Computed values

NiCoB (space group Ima2) (-1.5% (001) biaxial strain) was studied in PBE, where its cell length a equals 4.146 angstrom, its lattice parameter b equals 4.899 angstrom, its lattice parameter c equals 5.054 angstrom, its mass density equals 8.311 g/cm3, its mean nearest-neighbour distance equals 2.101 angstrom and its minimum first-shell distance around Ni equals 2.112 angstrom. Within optB88-vdW, zirconium titanate (space group P$\bar{4}$m2) is found to have a computed E$_g$ of 2.4 eV. Measurements on ZrTiO4 (alloy, Pbcn) find a band gap of 3.65 eV (diffuse reflectance at room temperature). Within SevenNet-0 (machine-learned potential), D019 SnV$_3$ is found to have a formation energy of 0.0 eV atom⁻¹. In the lab, SnV3 (cubic, Pm-3n) shows a formation enthalpy of -66.9 kJ/mol (298 K). Within PET-OMat-S (machine-learned potential), ZrPt2NiSi4 (space group Pm) is found to have a lowest optical phonon frequency at Γ (imaginary shown as negative) of 61.67 cm-1. Within MACE-MPA-0+D3(BJ) (machine-learned potential), Sn$_4$TiS$_{10}$ (space group P$\bar{3}$m1) is found to have a bulk modulus K of 45 GPa. Within GW (G0W0 from PBE), A-type lanthanum oxide (-0.8% (0001) biaxial strain) is found to have a computed minimum direct band gap of 5.819 eV. Experiment gives La2O3 (C-form, Ia-3) an optical gap of 5.6 eV (film, onset of strong absorption, UV absorption edge). ferric oxide (space group R$\bar{3}$c) was studied in PBEsol, where its net magnetic moment μ equals 0.4 μ_B/atom. In the lab, Fe2O3 (γ (spinel structure), Fd-3m) shows a saturation moment per atom of 0.472 μB (1.3 to 4.2 K, ballistic magnetisation). Within PBE, YScAlN3 (space group C2/m) (+1.2% uniaxial strain along [001]) is found to have a cell length a of 10.54 angstrom, a lattice parameter b of 3.204 angstrom, a lattice parameter c of 9.169 angstrom, a mass density of 4.797 g/cm3, a mean nearest-neighbour distance of 2.160 angstrom and a minimum first-shell distance around Y of 2.316 angstrom. Within revPBE, a two-dimensional structure of tungsten diselenide (constrained to the WS$_2$ lattice) (remark: without LO-TO splitting) is found to have a highest optical phonon frequency at Γ of 307 cm-1. Within PBEsol, a sheet of BiSbSe2Te (remark: doubtful) is found to have a conduction band minimum below the vacuum level of 4.9 eV. Sn$_3$Ge$_6$Si (space group R3m) was studied in rSCAN (remark: doubtful), where its electronic density of states near the Fermi level (within about 0.2 eV) equals 0.028 states/eV per atom. Within EAM (force field), platinum (space group Fm$\bar{3}$m) is found to have a VRH shear modulus G of 62.09 GPa, a VRH Young's modulus of 173.5 GPa, an elastic constant C$_{11}$ of 341.7 GPa, an elastic constant C$_{12}$ of 249.9 GPa, an elastic constant C$_{44}$ of 76.03 GPa and a Poisson's ratio from the Hill-averaged bulk and shear moduli of 0.397. In the lab, Pt (Fm-3m) shows a shear modulus of 64 GPa (approximate, sample dependent), a Young's modulus of 168 GPa (isotropic), a C11 of 347 GPa (cubic, single crystal, 298 K), a C12 of 251 GPa (fcc), a C44 of 76.5 GPa (single crystal, 300 K) and a Poisson's ratio of 0.39 (fcc, 293 K).